revTPSS gives Cu17ZnP9 (I-4m2) a volume of 13.3 Å³ per atom.
r2SCAN+rVV10 gives orthorhombic Lu2SeS2 (Pbcn, orthorhombic) a volume of 23.5 Å³ per atom.
r²SCAN gives RaAl3 (Cmcm) (no spin) a volume of 27.7 Å³ per atom.
r2SCAN+U predicts that tetragonal magnesium monoxide (MgO) (I4/m, tetragonal) has a volume of 14.1 Å³ per atom. As measured, MgO (Fm-3m) has a volume of 9.31 Å³/atom (296 K, diffraction).
r²SCAN gives Hf3Sn2O8 (P21/c) a volume of 13.5 Å³ per atom.
HSE06+D3 gives rhombohedral indium(II) selenide (InSe) (R3m, rhombohedral) a volume of 28.1 Å³ per atom.
r²SCAN gives Na3Dy4CuPd24O32 (R3) a volume of 11.9 Å³ per atom.
r²SCAN gives orthorhombic AlTeAt (Pnma, orthorhombic) a volume of 38.8 Å³ per atom.
r²SCAN gives orthorhombic Pr2PdHfO7 (Imma, orthorhombic) a volume of 13.4 Å³ per atom.
r2SCAN+D4 predicts that monoclinic Si3SbAs2 (C2/m, monoclinic) has a volume of 24.8 Å³ per atom.
r²SCAN predicts that triclinic Rh5Bi8 (P-1, triclinic) has a volume of 24.3 Å³ per atom.
r²SCAN predicts that monoclinic Li15MnO7N (Pm, monoclinic) has a volume of 8.2 Å³ per atom.
r²SCAN predicts that triclinic Zr19TiSnSb12N3 (P1, triclinic) has a volume of 20.6 Å³ per atom.
r²SCAN predicts that tetragonal CaCoSi (P4/nmm, tetragonal) has a volume of 18.2 Å³ per atom.
r²SCAN gives layered lithium niobite a volume of 9.7 Å³ per atom. When LiNbO2 (P63/mmc) is measured, the volume is 9.66 Å³/atom (diffraction).
r2SCAN+rVV10 predicts that orthorhombic Be2Se3 (Pnma, orthorhombic) (no spin) has a volume of 19.4 Å³ per atom.
PBEsol predicts that rhombohedral Zr2CN (R-3m, rhombohedral) has a volume of 12.3 Å³ per atom.
r²SCAN predicts that tetragonal LaReOsSi2 (I-4m2, tetragonal) has a volume of 18.2 Å³ per atom.
r2SCAN+rVV10 gives GeSi5 (Pbam) a volume of 20.9 Å³ per atom.
r²SCAN predicts that costibite cobalt sulfoantimonide has a volume of 17.0 Å³ per atom. Experiment gives it a volume of 17.15 Å³/atom (diffraction).
r²SCAN gives tetragonal thallium(I) uranate (Tl2UO4) (I4/mmm, tetragonal) a volume of 18.8 Å³ per atom.
r²SCAN gives tetragonal LaAc2V2N6 (P4/nmm, tetragonal) a volume of 14.6 Å³ per atom.
r²SCAN gives orthorhombic LuNiAs (Pnma, orthorhombic) a volume of 16.4 Å³ per atom.
r²SCAN predicts that trigonal tin(IV) oxide (SnO2) (P321, trigonal) has a volume of 11.9 Å³ per atom. As measured, SnO2 (P42/mnm) has a volume of 11.92 Å³/atom (diffraction).
PBEsol predicts that monoclinic KBi3O5 (Pc, monoclinic) has a volume of 18.4 Å³ per atom.
r²SCAN gives hexagonal NaPd6Ag (P6_3/mmc, hexagonal) a volume of 15.5 Å³ per atom.
r²SCAN predicts that trigonal Ni2CuAl3 (P-3m1, trigonal) has a volume of 12.1 Å³ per atom.
PBEsol predicts that orthorhombic Ti2CrCo3Sb3 (Imm2, orthorhombic) has a volume of 16.2 Å³ per atom.
r²SCAN predicts that monoclinic Li2B6O9F2 (Cc, monoclinic) has a volume of 10.3 Å³ per atom.
r²SCAN predicts that triclinic Zn8Ga4TaSb3N16 (P1, triclinic) has a volume of 12.4 Å³ per atom.
r2SCAN+rVV10 gives monoclinic Cs2Mg15H32 (C2/m, monoclinic) a volume of 11.6 Å³ per atom.
r²SCAN predicts that triclinic NaCu4O5 (P-1, triclinic) has a volume of 10.7 Å³ per atom.